r2SCAN predicts that rhombohedral BeWMoN4 [R3m] has a density of 8.95 g/cm³, an energy above competing phases of 64 meV/atom and a cohesive energy of 5.88 eV/atom.

r2SCAN gives trigonal CaMgMnN2 [P3m1] a theoretical band gap of 1.5 eV.

PBEsol+DMFT at 600 K with a fixed double counting, paramagnetic predicts that kagome FeSn [P6/mmm] (double counting: fixed, bands: pbesol, kelvin: 600) has a paramagnet's gap by DMFT of 0.0 eV, a mass enhancement by DMFT of 4.00, an electronic heat capacity coefficient γ by DMFT, per formula unit of 77.3 mJ/(mol K²), a paramagnet's largest lasting local moment along one axis by DMFT of 1.60 μB and a largest instantaneous local moment along one axis by DMFT of 2.21 μB. When FeSn (P6/mmm) is measured, the band gap is 0 eV (metallic, no gap).

r2SCAN gives Sr2Ga2Te5 [Pbca] a density of 5.22 g/cm³, an energy above competing phases of 31 meV/atom and a cohesive energy of 3.41 eV/atom.

r2SCANh gives rhombohedral PbHg2O2 [R-3m] a formation energy of -0.6 eV/atom.

r2SCAN predicts that hexagonal CrB2 [P63/mmc] has a bulk modulus of 278 GPa. Experimentally, CrB2 (P6/mmm) has a bulk modulus of 230 GPa (powder, high-pressure X-ray diffraction).

r2SCAN gives orthorhombic Cu2ZnO2 [Ibam] a density of 5.19 g/cm³, an energy above competing phases of 151 meV/atom and a cohesive energy of 3.80 eV/atom.

G0W0 from r2SCAN, before the exciton predicts that triclinic Cs5GeO3(NH)(NH2) [P1] has a theoretical band gap by G0W0, before the exciton of 4.23 eV.

r2SCAN+rVV10 gives tetragonal ScZrF7 [I4/mmm] a net magnetic moment of 0.0 μB/atom.

r2SCAN+U gives tetragonal ZnCoMn2O4 [I-42m] a gain of the lowest order found, collinear or not, over the try's own of 6.1 meV per magnetic atom, a gain of a non-collinear order with the crystal held of 6.3 meV per magnetic atom, an angle between the nearest spins that lie on no one line of 144 °, a gain of a non-collinear order over the lowest collinear one of 6.1 meV per magnetic atom, a gain of a non-coplanar order over the lowest flat or collinear one of 0.0 meV per magnetic atom and a lead of the lowest order, collinear or not, over parallel spins of 130 meV per magnetic atom.

r2SCAN+U predicts that monoclinic FeScTiO5 [P21/c] has a theoretical band gap of 2.9 eV.

r2SCAN+U gives monoclinic BaCo2GeO6 [P21] (remark: the magnetic order is undecided) a net magnetic moment of 0.4 μB/atom.

r2SCAN+rVV10 gives the (021) face of monoclinic ZnGeSb2 [P21/c] (remark: perhaps lowered by a distortion) a surface energy of 0.4 J/m2.

r2SCAN predicts that Ca10Cr6BO26 [P-1] has a volume of 13 Å³/atom.

r2SCAN gives Fe3IrCd [P2/m] a density of 11.21 g/cm³, an energy above competing phases of 188 meV/atom, a cohesive energy of 4.39 eV/atom and a states at Fermi level of 0.49 per eV per atom.

r2SCAN predicts that the (111) face of cubic VRu3 [Pm-3m] has a surface energy of 2.4 J/m2.

PBEsol gives Mn3Ti8N12 [C2/m] a density of 5.52 g/cm³, an energy above competing phases of 48 meV/atom and a states at Fermi level of 0.35 per eV per atom.

r2SCAN+rVV10 gives hexagonal Ni3BiN [P63/mmc] a volume of 13 Å³/atom.

r2SCAN predicts that the (001) face of zavaritskite (BiOF) [P4/nmm] has a surface energy of 0.2 J/m2.

r2SCAN predicts that orthorhombic GdIn3O6 [Pca21] (remark: the magnetic order is undecided) has a net magnetic moment of 0.0 μB/atom.

r2SCAN predicts that monoclinic Ca4HfAs4 [Cc] has a net magnetic moment of 0.0 μB/atom.

r2SCAN+rVV10 predicts that hexagonal VSe [P63/mmc] has a density of 5.94 g/cm³, an energy above competing phases of -112 meV/atom and a cohesive energy of 4.88 eV/atom.

r2SCAN+U gives triclinic CdInTiF6 [P1] (remark: the magnetic order is undecided) a largest atomic moment of 0.70 μB and a magnetisation of 0.07 T.

PBEsol gives the (001) face of orthorhombic Ni2Pd4In [Cmmm] a surface energy of 1.8 J/m2.

G0W0 from r2SCAN (with r2SCAN's spin-orbit coupling added) predicts that monoclinic TlSbSeS [P21/m] has a theoretical least direct gap by G0W0 with spin-orbit coupling of 0.54 eV and a theoretical excess of the least direct gap over the band gap by G0W0 with spin-orbit coupling of 0.09 eV.

r2SCAN+U gives Fe2GaVO6 [P21/m] a theoretical band gap of 0.8 eV.

r2SCAN+rVV10 gives Gd2IrO5 [C2/m] a density of 8.86 g/cm³, an energy above competing phases of 43 meV/atom, a cohesive energy of 6.51 eV/atom and a states at Fermi level of 0.07 per eV per atom.

r2SCAN predicts that Nd2Zr3N3 [P21/c] (remark: 4f moments left out) has a net magnetic moment of 0.0 μB/atom.

r2SCAN+rVV10 predicts that triclinic HfMoO5 [P-1] has a formation energy of -2.8 eV/atom.

HSE06 gives Li2TaO3(OH) [I-4] a theoretical least direct gap of 6.02 eV and a theoretical band gap with spin-orbit coupling of 6.00 eV.

r2SCAN gives the (10-13) face of trigonal AgSc(TeO3)2 [P-3m1] (remark: may be polar) a surface energy of 0.4 J/m2.

r2SCAN gives YTl2O [P4/nmm] a formation energy of -1.7 eV/atom.